Computed values

Task: estimate the optB88-vdW result for the neutral Zr vacancy (VZr) in HfZrSe2Te2 (space group P2/m) (24-atom cell).
Answer: computed gap between filled and empty levels 0.000 eV

Task: estimate the DFT (LDA) result for the anti-NiAs-type niobium nitride(10-10) surface (5.1 Å film).
Answer: mean distance to the nearest neighbour 2.104 Å, distance between the film's outermost nuclei 3.774 Å and shortest distance between two atoms 2.090 Å

Task: estimate the DFT-PBEsol result for FeCoB2 (space group Pmc21).
Answer: volume 7.7 Å³ per atom

Q: What does DFT-r2SCAN give for the antifluorite lithium selenide(110) surface (17.0 Å film)?
A: The electron affinity is 1.86 eV.

Q: What does PET-OMAD-S+D3(BJ) (machine-learned potential) give for Mg4AsBr3Cl2 (space group P-62m)?
A: The volume is 25.2 Å³ per atom.

Task: estimate the DFT-PBE result for Li2HCl (space group R-3m).
Answer: mean electron effective mass 0.45 electron masses

Q: What does DFT-HSE06 give for Sn2AsBr (space group Pmn21)?
A: The computed band gap is 0.69 eV.

Q: What does DFT (LDA) give for a sheet of BiSb3Se2Te4 (space group Cm) (1 layer)?
A: The computed band gap is 0.63 eV.

Task: estimate the DFT-PBE result for the ZrTiS4(010) surface (space group P21/m) (3.7 Å film) (remark: doubtful: it includes the strain energy of another functional's geometry).
Answer: surface energy 0.19 J/m²

Q: What does DFT-PBE give for the TiVO4(100) surface (space group Cmmm) (6.4 Å film)?
A: The net magnetic moment is 0.17 μB per atom.

Task: estimate the DFT-PBEsol result for ScInN2 (space group P3m1) (under -2% of biaxial strain in the (0001) plane).
Answer: lattice constant a 3.465 Å and lattice constant c 5.584 Å

Q: What does DFT-HSE06 give for a freestanding sheet of Sn4S2TeSe (remark: doubtful)?
A: The ionization potential is 4.36 eV.

Q: What does PBE+D3(BJ) give for NbMoS2Se2 (space group Pm)?
A: The density of states within about 0.2 eV of the Fermi level is 0.440 states/eV per atom.

Task: estimate the DFT-PBEsol result for InGaPSb (space group P3m1).
Answer: lattice constant a 4.199 Å, lattice constant c 7.068 Å, density 5.190 g/cm³, mean distance to the nearest neighbour 2.551 Å and shortest distance between two atoms 2.504 Å

Q: What does HSEsol give for a (100) thin film of hafnium titanate (HfTiO4) (about 12 Å thick (on the ordered crystal's own axes), with Te for the outermost O)?
A: The ionization potential is 5.44 eV.

Task: estimate the DFT-PBEsol result for the Al2AsSb(11-20) surface (space group P3m1) (4.2 Å film).
Answer: electron affinity 3.83 eV

Q: What does DFT-PBE give for Li at the Rh position (LiRh) in IrRhAl4 (space group I4/mmm) (1 in 4)?
A: The density of states within about 0.4 eV of the Fermi level is 0.393 states/eV per atom.

Task: estimate the DFT-r2SCAN result for Sn3Si (space group P1) (remark: doubtful: it includes the strain energy of another functional's geometry).
Answer: formation energy 0.21 eV per atom

Task: estimate the SevenNet-0 (machine-learned potential) result for In2AlGaP2As2 (space group Pm).
Answer: bulk modulus 59 GPa

Task: estimate the DFT-PBEsol result for the Pt3NiSi4(010) surface (space group P21/m) (3.5 Å film).
Answer: work function 4.78 eV

Task: estimate the DFT-PBE result for double perovskite Ba2ZnMoO6.
Answer: lattice constant a 8.180 Å, density 6.456 g/cm³, mean distance to the nearest neighbour 2.150 Å and shortest distance between two atoms 1.938 Å
In experiments on it, a = 8.103 Å.

Q: What does DFT-PBE give for a (001) slab of bismuth disulfide (BiS2) (space group C2/m) (4.4 Å film)?
A: The electron affinity is 4.10 eV.

Q: What does DFT-r2SCAN give for the (100) surface of TiGeO4 (space group Pmn21) (8.7 Å film) (remark: doubtful: it includes the strain energy of another functional's geometry)?
A: The surface energy is 1.77 J/m².

Task: estimate the PET-OMat-S (machine-learned potential) result for a neutral P interstitial in GaP (space group C2/m) (under -1% of biaxial strain in the (11-20) plane, 36-atom cell, Ga-rich).
Answer: formation energy 3.50 eV

Q: What does PET-OMat-S (machine-learned potential) give for rock-salt scandium arsenide?
A: The volume is 20.7 Å³ per atom.
Measurements on it find a volume of 20.39 Å³/atom (diffraction).

Task: estimate the DFT-PBEsol result for the VMnAlB2(010) surface (space group Amm2) (8.7 Å film) (remark: doubtful).
Answer: surface energy 3.44 J/m²

Task: estimate the PET-OMat-S (machine-learned potential) result for Sn6Ge3Pb2Si (space group C2).
Answer: bulk modulus 39 GPa

Task: estimate the PBE+D3(BJ) result for a (11-20) slab of bismuth antimonide (BiSb) (space group R3m) (8.8 Å film) (remark: doubtful: the gap is so narrow that the bands may be crossed or inverted).
Answer: computed smallest direct gap 0.303 eV

Task: estimate the DFT-PBE result for a neutral O interstitial in GaAl2N3 (space group Cm) (36-atom cell, from the pure elements) (remark: doubtful: it includes the strain energy of another functional's geometry).
Answer: formation energy 1.91 eV

Task: estimate the SevenNet-0 (machine-learned potential) result for CoNiGeSi (space group Pmn21).
Answer: volume 12.6 Å³ per atom

Q: What does DFT-r2SCAN give for TiVSi4 (space group P21/m)?
A: The density of states within about 0.4 eV of the Fermi level is 0.433 states/eV per atom.

Q: What does optB86b-vdW give for V6Bi3Sb (space group R3m) (remark: doubtful: it includes the strain energy of another functional's geometry)?
A: The energy of mixing from V3Sb2 and V3Bi2 in the R-3m structure is 12.63 meV/atom.